Computed values

Calculations on RuNi$_{3}$Si$_{4}$ (Pm) with GGA-PBEsol yield a volume of 12.2 Å³ per atom. Calculations on Al$_{5}$As$_{4}$Sb (R3m) with MACE-MPA-0+D3(BJ) (machine-learned potential) yield a lowest optical phonon at the zone centre (negative if imaginary) of 44.70 cm⁻¹. With revTPSS, we obtain for Mg$_{2}$LuB$_{6}$ (Cmmm) a density of states within about 0.2 eV of the Fermi level of 0.184 states/eV per atom. Calculations on PtPd$_{3}$Ge$_{2}$Si$_{2}$ (Pm) (sheared by +6.75% between the [010] and [001] axes) with LDA yield a density of states within about 0.2 eV of the Fermi level of 0.277 states/eV per atom. Calculations on demicheleite-(Cl) (bismuth sulfide chloride) (+3% strain applied along the [001] axis) with PET-OMat-S+D3(BJ) (machine-learned potential) yield a volume of 25.5 Å³ per atom. Measurements on unstrained BiSCl (Pnma) find a volume of 25.33 Å³/atom (diffraction). With PBE+D3(BJ), we obtain for In$_{3}$GaTe$_{2}$Se$_{2}$ (P3m1) a lattice constant a of 4.130 Å, a lattice constant c of 16.75 Å, a density of 5.553 g/cm³, a mean distance to the nearest neighbour of 2.686 Å, a shortest distance from Ga to its first shell of neighbours of 2.617 Å and a longest distance from Ga to its first shell of neighbours of 2.695 Å. Calculations on hcp indium metal (P6$_{3}$/mmc) with vdW-DF (remark: without LO-TO splitting) yield a top optical phonon of 93 cm⁻¹. With GGA-PBEsol, we obtain for Fe$_{5}$Ni (Cmmm) (+0.5% strain applied along the [100] axis) a longest distance from Ni to its first shell of neighbours of 2.413 Å and a mean transverse strain of -0.209 %. Calculations on HfZrTa$_{3}$NbC$_{6}$ (Cm) (+0.75% strain applied along the [001] axis) with r²SCAN yield a longest distance from Nb to its first shell of neighbours of 2.299 Å and a mean transverse strain of -0.160 %. Calculations on TiSiC2 (P3m1) with r²SCAN (remark: doubtful: it includes the strain energy of another functional's geometry) yield an energy of formation of -0.27 eV per atom. With PBE+D4, we obtain for CdZnSeS (Pmm2) (-3% biaxial strain in the (001) plane, other dimensions held) an energy relative to the unstrained cell of 18.50 meV/atom and a mean in-plane stress, positive in tension of -4.444 GPa. Calculations on Sn$_{2}$Ge$_{2}$SeTe$_{3}$ (Pm) (-1.5% strain applied along the [100] axis) with rev-vdW-DF2 yield an energy relative to the unstrained cell of 0.453 meV/atom and a uniaxial stress, positive in tension of -0.306 GPa. With GGA-PBE, we obtain for Al$_{3}$As$_{2}$Sb (P3m1) (remark: doubtful: it includes the strain energy of another functional's geometry) an energy of formation of -0.35 eV per atom. Calculations on CoMnO3 (R-3) with PBE+U yield a calculated gap between filled and empty bands at the mesh's k-points, which can be wider than the band gap (0 if under 0.1 eV) of 1.07 eV. Calculations on ScBN2 (P3m1) with GGA-PBEsol yield a density of 3.481 g/cm³, a mean distance to the nearest neighbour of 1.688 Å, a lattice constant a of 3.044 Å, a lattice constant c of 4.980 Å and a mean distance from the Sc site to its 4 nearest neighbours of 2.008 Å. With GGA-PBEsol, we obtain for Ti$_{4}$C$_{3}$N (Pm$\bar{3}$m) a lowest optical phonon at the zone centre (negative if imaginary) of 295.9 cm⁻¹.